DFT results

Nb2CAl (R-3m) by DFT (PBE) -> unit cell dimension a 3.127 Å, length of lattice vector c 21.13 Å
indium monoiodide (InI) (Cmcm), (0 0 1) surface, 11.7-Å-thick slab by revTPSS -> EA 3.5 eV
2H-stannic sulfide, Ga_Sn defect, 1 of 9 replaced by PBE+D3(BJ) (remark: doubtful) -> calculated widest gap in the density of states around E_F 1.040 eV; vs experiment: undoped SnS2 (hexagonal, P-3m1): band gap = 2.3 eV
Cu2BrCl (P-4m2) by DFT (r2SCAN) -> Debye temperature from elastic wave velocities 181.6 K
WGeSi (P4/nmm) by DFT (PBEsol) -> bulk modulus B 210 GPa
Pb3ZrTi2O9 (Pmm2), N_O defect (site 3 of 6), 1 of 18 replaced by DFT-LDA -> unit cell dimension a 3.913 Å, unit-cell edge length b 11.66 Å, length of lattice vector c 4.287 Å, d_avg (doped site to nearest atom) 2.068 Å, change in average atomic volume 1.174 %
InAl3GaSb5 (Pm) by DFT (PBEsol) -> average volume per atom 30 Å³/atom
In2SeS (Cm), sheet, 1 layer by DFT-LDA (remark: doubtful) -> VBM depth below vacuum 6.4 eV
ilmenite zinc tin trioxide (0001), 18.7-Å-thick slab by rigid-ion Morse (force field) -> surface energy σ 0.9 J m-2
rock-salt CaO (Fm-3m) by DFT-LDA -> calculated E_gap 3.5 eV; vs experiment: band gap = 7.09 eV (rock-salt)
fluorite-type nickel disilicide (1 1 1), 9.3-Å-thick slab by DFT (PBE) (remark: doubtful: it includes the strain energy of another functional's geometry) -> surface energy σ 1.0 J m-2
Ti2CrN3 (C2/m) by TPSS -> electronic DOS in a window of about ±0.4 eV centered on the Fermi energy 0.377 states/eV per atom, spin polarization near the Fermi level -17.62 %, maximum site-projected spin moment 2.197 μ_B
AlAs, (110) film, about 14 Å thick, with P for the outermost As by DFT (PBE) -> VBM depth below vacuum 5.4 eV
barium tin tetrafluoride (BaSnF4) (P4/nmm) by r2SCAN+D3(BJ) -> average volume per atom 17 Å³/atom
Ga5PAs4 (R3m), (11-20) surface, 4.0 Å film by DFT (PBEsol) -> calculated minimum direct energy gap 1.758 eV; vs experiment: bulk Ga5PAs4 (alloy, F-43m): band gap = 1.62 eV (300 K)
HfPd2, (110) film, about 10 Å thick, with Zn for the outermost Pd by DFT (PBE) -> electronic DOS in a window of about ±0.2 eV centered on the Fermi energy 0.359 states/eV per atom